HfAu4 (I4/m), in the TiAu4 lattice / HSE06 / electronic DOS in a window of about ±0.2 eV centered on the Fermi energy: 0.151 states/eV per atom
Bi3Se4 (R-3m), -3% biaxial strain in the (0001) plane / TPSS / electronic DOS in a window of about ±0.2 eV centered on the Fermi energy: 0.411 states/eV per atom
U2RuC2 (I4/mmm) / r²SCAN / electronic DOS in a window of about ±0.2 eV centered on the Fermi energy: 0.735 states/eV per atom / spin polarization around the Fermi energy: 57.42 % / highest spin magnetic moment among all atomic sites: 0.914 μB
InAl3PBi3 (Pmm2), in the InGa3PBi3 lattice / r²SCAN / electronic DOS in a window of about ±0.2 eV centered on the Fermi energy: 0.023 states/eV per atom
RuPd2Pt6 (Immm) / GGA-PBEsol (remark: doubtful) / electronic DOS in a window of about ±0.2 eV centered on the Fermi energy: 1.792 states/eV per atom / highest spin magnetic moment among all atomic sites: 0.729 μB
TiPt2Se3Te3 (P3m1) / rev-vdW-DF2 / electronic DOS in a window of about ±0.2 eV centered on the Fermi energy: 0.339 states/eV per atom
mitrofanovite Pt3Te4 / HSE12s / electronic DOS in a window of about ±0.2 eV centered on the Fermi energy: 0.265 states/eV per atom
Zr4NiGaN2 (P-6m2), +1.5% biaxial strain in the (0001) plane / LAK / electronic DOS in a window of about ±0.2 eV centered on the Fermi energy: 0.671 states/eV per atom
L10 CoPt (P4/mmm), +1% uniaxial strain along [001], other dimensions held / optB88-vdW / electronic DOS in a window of about ±0.2 eV centered on the Fermi energy: 1.142 states/eV per atom / Fermi-surface average of v_F: 3.666 10⁵ m/s / spin polarization around the Fermi energy: -65.27 % / highest spin magnetic moment among all atomic sites: 1.830 μB / strain energy per atom: 1.149 meV atom⁻¹ / σ (uniaxial, tension positive): 2.959 GPa; vs experiment: CoPt (P4/mmm): ordered moment 1.7 μB (for Co, on a powder)
Ta2MoSi2 (P4/mbm) / LDA / electronic DOS in a window of about ±0.2 eV centered on the Fermi energy: 0.579 states/eV per atom
Nb2Co (P-3m1), -2% biaxial strain in the (0001) plane / r²SCAN / electronic DOS in a window of about ±0.2 eV centered on the Fermi energy: 0.755 states/eV per atom / spin polarization around the Fermi energy: 31.32 % / highest spin magnetic moment among all atomic sites: 1.443 μB
Sr2CdPd4Sb3 (P-4m2) / MVS (remark: doubtful) / electronic DOS in a window of about ±0.2 eV centered on the Fermi energy: 0.383 states/eV per atom
ZrTe2 (P63mc) / mBEEF / electronic DOS in a window of about ±0.2 eV centered on the Fermi energy: 0.250 states/eV per atom
Ba2PtCu (P21/m) / LDA / electronic DOS in a window of about ±0.2 eV centered on the Fermi energy: 0.623 states/eV per atom / relative energy E_rel (reference: R3m structure): 5.41 meV atom⁻¹
CrCoAl (I4mm) / r²SCAN / electronic DOS in a window of about ±0.2 eV centered on the Fermi energy: 0.956 states/eV per atom / Fermi-surface average of v_F: 1.544 10⁵ m/s / Hill shear modulus: 120.6 GPa / Young's modulus E in the Hill approximation: 304.0 GPa / second-order elastic constant C11: 395.4 GPa / second-order elastic constant C12: 87.88 GPa
PuRhAl (P-62m) / HSE06 (remark: not the ground state; doubtful: it relaxed to a cell whose proportions differ from the given one's by over 8%) / electronic DOS in a window of about ±0.2 eV centered on the Fermi energy: 0.590 states/eV per atom / spin polarization around the Fermi energy: 12.24 % / highest spin magnetic moment among all atomic sites: 4.828 μB
Cr6NiPt (Pm-3) / r²SCAN / electronic DOS in a window of about ±0.2 eV centered on the Fermi energy: 1.399 states/eV per atom
Ba2IrS6 (Fm-3m) / SCAN / electronic DOS in a window of about ±0.2 eV centered on the Fermi energy: 1.171 states/eV per atom
Al2Pt (Cmc21) / r²SCAN / electronic DOS in a window of about ±0.2 eV centered on the Fermi energy: 0.250 states/eV per atom
Sr2Cr2O5 (Pmmm) / LDA / electronic DOS in a window of about ±0.2 eV centered on the Fermi energy: 0.651 states/eV per atom / spin polarization around the Fermi energy: 76.14 % / highest spin magnetic moment among all atomic sites: 2.199 μB
V2Se3 (R-3) / MS-PBEl / electronic DOS in a window of about ±0.2 eV centered on the Fermi energy: 0.770 states/eV per atom / spin polarization around the Fermi energy: 67.98 % / highest spin magnetic moment among all atomic sites: 2.076 μB
Sc3Sb2Te (P-3m1) / LDA / electronic DOS in a window of about ±0.2 eV centered on the Fermi energy: 0.365 states/eV per atom
VS2 (vanadium disulfide) (R3m), at 0.5 GPa / LDA / electronic DOS in a window of about ±0.2 eV centered on the Fermi energy: 0.800 states/eV per atom / Fermi-surface average of v_F: 2.031 10⁵ m/s / spin polarization around the Fermi energy: -24.60 % / highest spin magnetic moment among all atomic sites: 0.498 μB
Ni3InSnS2 (R-3m), +1.5% (0001) biaxial strain / HISS / electronic DOS in a window of about ±0.2 eV centered on the Fermi energy: 0.276 states/eV per atom / strain energy per atom: 3.284 meV atom⁻¹ / mean in-plane stress (negative in compression): 2.160 GPa
ZrSe3 (Cmcm), -3% biaxial strain in the (010) plane / r²SCAN+rVV10 / electronic DOS in a window of about ±0.2 eV centered on the Fermi energy: 0.061 states/eV per atom
Ir9Pt (P-6m2) / LAK / electronic DOS in a window of about ±0.2 eV centered on the Fermi energy: 1.184 states/eV per atom
Nb3B4 (Immm) / LAK / electronic DOS in a window of about ±0.2 eV centered on the Fermi energy: 0.275 states/eV per atom
FeB (P-6m2) / WC / electronic DOS in a window of about ±0.2 eV centered on the Fermi energy: 0.440 states/eV per atom / Fermi-surface average of v_F: 3.638 10⁵ m/s
CrMn2Ir (Fm-3m) / r²SCAN (remark: doubtful: the run may have ended in a false, metastable or unconverged electronic or spin state) / electronic DOS in a window of about ±0.2 eV centered on the Fermi energy: 1.177 states/eV per atom / Fermi-surface average of v_F: 2.056 10⁵ m/s / spin polarization around the Fermi energy: 78.99 % / highest spin magnetic moment among all atomic sites: 3.830 μB
Co5Pd3 (R3m) / GGA-PBEsol / electronic DOS in a window of about ±0.2 eV centered on the Fermi energy: 1.064 states/eV per atom / spin polarization around the Fermi energy: -67.42 % / highest spin magnetic moment among all atomic sites: 1.958 μB
Fe4Pt3Ni2 (C2/m), in the Fe4Pt3Pd2 lattice / r²SCAN / electronic DOS in a window of about ±0.2 eV centered on the Fermi energy: 0.679 states/eV per atom / spin polarization around the Fermi energy: -56.80 % / highest spin magnetic moment among all atomic sites: 3.250 μB
SrPd5Ge2 (Immm), +1.2% biaxial strain in the (001) plane / GGA-PBEsol / electronic DOS in a window of about ±0.2 eV centered on the Fermi energy: 0.416 states/eV per atom / strain energy per atom: 2.771 meV atom⁻¹ / mean in-plane stress (negative in compression): 2.155 GPa